Crystal	Symmetry	Theory	Result	experiment
ordered Zn0.75Hg0.25Se0.25S0.25Te0.5	P3m1, No. 156	Stillinger-Weber (force field)	Hill shear modulus 26.90 GPa; Young's modulus (Voigt–Reuss–Hill average) 72.11 GPa; C11 121.1 GPa; C12 64.03 GPa; C13 51.22 GPa; C33 107.0 GPa	-
C4 Si2 Ta1 Ti5	P-3m1, No. 164	PET-OMat-S (machine-learned potential)	Hill shear modulus 127.4 GPa; Young's modulus (Voigt–Reuss–Hill average) 313.2 GPa; C11 342.6 GPa; C12 107.0 GPa; C13 116.5 GPa; C33 370.9 GPa	-
gallium(III) arsenide	P63/mmc, No. 194	GFN1-xTB (tight binding)	Hill shear modulus 16.40 GPa; Young's modulus (Voigt–Reuss–Hill average) 45.41 GPa; E − EZB 257.4 meV atom⁻¹; isotropic Poisson ratio (VRH) 0.385; longitudinal sound speed in the polycrystalline material 3.797 km s⁻¹; isotropic aggregate VS 1.644 km s⁻¹	GaAs (F-43m): shear modulus = 46.6 GPa, Young's modulus = 116 GPa, Poisson's ratio = 0.25, longitudinal speed of sound = 5.24 km/s, transverse speed of sound = 3.35 km/s (single crystal, 300 K, piezoelectrically active shear mode)
Pt6InBi	P4/mmm	PET-MAD-S 1.6 (machine-learned potential)	Hill shear modulus 58.01 GPa; Young's modulus (Voigt–Reuss–Hill average) 156.9 GPa; C11 233.9 GPa; C12 152.3 GPa; C13 146.2 GPa; C33 238.3 GPa	-
Ga1 Li2 Ni3	R-3m, No. 166	PET-OMat-S (machine-learned potential)	Hill shear modulus 48.12 GPa; Young's modulus (Voigt–Reuss–Hill average) 123.6 GPa; C11 162.0 GPa; C12 62.47 GPa; C13 56.91 GPa; C33 184.2 GPa	-
K1 La1 O6 Sn2	P4/mmm, No. 123	MACE-MPA-0 (machine-learned potential)	Hill shear modulus 81.98 GPa; Young's modulus (Voigt–Reuss–Hill average) 207.5 GPa; C11 268.6 GPa; C12 74.07 GPa; C13 90.92 GPa; C33 279.7 GPa	-
Bi4 Cd3 Nb2	P-43m, No. 215	MACE-MPA-0 (machine-learned potential)	Hill shear modulus 8.06 GPa; Young's modulus (Voigt–Reuss–Hill average) 22.89 GPa; C11 56.55 GPa; C12 42.54 GPa; C44 8.86 GPa; isotropic Poisson ratio (VRH) 0.419	-
B3 In1 P2 Sb2	Pm, No. 6	MACE-MPA-0 (machine-learned potential)	Hill shear modulus 25.00 GPa; Young's modulus (Voigt–Reuss–Hill average) 65.78 GPa	-